Calculated properties

PbGe3Se4 (Pm) | rev-vdW-DF2 (remark: doubtful) | electron band mass: 0.23 m0
monoclinic Ca2IrNiO6 (P2_1/c, #14) | PBE+U | cell volume per atom: 11.7 A^3/atom
trigonal Mg2Cd4Se3Te3 (P3m1, #156) | PBEsol | cell volume per atom: 30.7 A^3/atom
tetragonal SrCaPb2O6 (I-42m, #121) | PBEsol | theoretical bandgap energy: 0.31 eV
orthorhombic barium indate | PBEsol | theoretical bandgap energy: 0.99 eV [experiment: optical gap = 2.94 eV (at an unstated temperature, by diffuse reflectance spectroscopy, on a polycrystal)]
zinc blende gallium antimonide (F-43m, #216), biaxially strained by +2% in the (001) plane, cell otherwise fixed | PBEsol | strain energy: 7.034 meV per atom | ⟨σ∥⟩ (tension positive): 2.114 GPa
niobium gallium carbide MAX phase (P6_3/mmc, #194) | LDA | average DOS within approximately ±0.2 eV of the Fermi level: 0.440 states/eV per atom
monoclinic TaNbO5 (Pm, #6), +1% strain applied along the [001] axis | HSEsol | theoretical direct band gap: 4.088 eV